Simulation summary

crystal, symmetry, functional, result, lab value
beta-YDS, C2/m, HSE06 hybrid DFT, calculated least direct gap 6.60 eV, -
RbBC4N4, I41/a, HSE06 hybrid DFT, calculated least direct gap 7.27 eV; calculated band gap with spin-orbit coupling 7.22 eV, -
AlAsSeZn, R3m, HSE06+D3, calculated least direct gap 2.56 eV; density 4.62 g/cm³; energy above competing phases 4 meV/atom, -
Ag2GaSe4Tl, I-4, HSE06 hybrid DFT, calculated least direct gap 0.62 eV; calculated band gap with spin-orbit coupling 0.55 eV, -
anhydrite (calcium sulphate), Cmcm, HSE06 hybrid DFT, calculated least direct gap 8.63 eV, -
pyrochlore Lu2O7V2, -, r2SCANh, calculated least direct gap 1.56 eV; density 7.77 g/cm³; energy above competing phases 39 meV/atom, -
Mg3ZnSe4, I-42m, HSE06 hybrid DFT, calculated least direct gap 3.29 eV; calculated band gap with spin-orbit coupling 3.15 eV, -
CdLi2O4Ti, I-42m, HSE06 hybrid DFT, calculated least direct gap 5.35 eV; calculated band gap with spin-orbit coupling 4.54 eV; density 4.13 g/cm³; energy above competing phases 30 meV/atom, -
MgZrN2, R-3m, HSE06 hybrid DFT, calculated least direct gap 3.21 eV; density 5.24 g/cm³; energy above competing phases 10 meV/atom, -
Ag2BeS4Si, Pc, HSE06 hybrid DFT, calculated least direct gap 3.58 eV; calculated band gap with spin-orbit coupling 3.55 eV, -
Ba3GeO5, I4/mcm, HSE06 hybrid DFT, calculated least direct gap 4.55 eV, -
rock-salt scandium mononitride, -, r2SCAN+rVV10, calculated least direct gap 1.26 eV, smallest direct gap = 2.1 eV (rock-salt)
Sr2CuFeO3S, P4/nmm, r2SCAN meta-GGA, calculated least direct gap 0.99 eV, -
FNbO4Zr, P222_1, HSEsol, calculated least direct gap 4.79 eV; calculated band gap with spin-orbit coupling 4.74 eV; density 4.89 g/cm³; energy above competing phases 43 meV/atom, -
Cd2S3Zn, Imm2, HSE06+D3, calculated least direct gap 2.46 eV; calculated band gap with spin-orbit coupling 2.45 eV; density 4.73 g/cm³; energy above competing phases 9 meV/atom, -
beryllium aluminum oxide (BeAl2O4), Pnma, HSE06 hybrid DFT, calculated least direct gap 8.38 eV, "band gap = 9.0 eV (single crystal, 300 K, estimate from VUV reflection and luminescence excitation spectra)"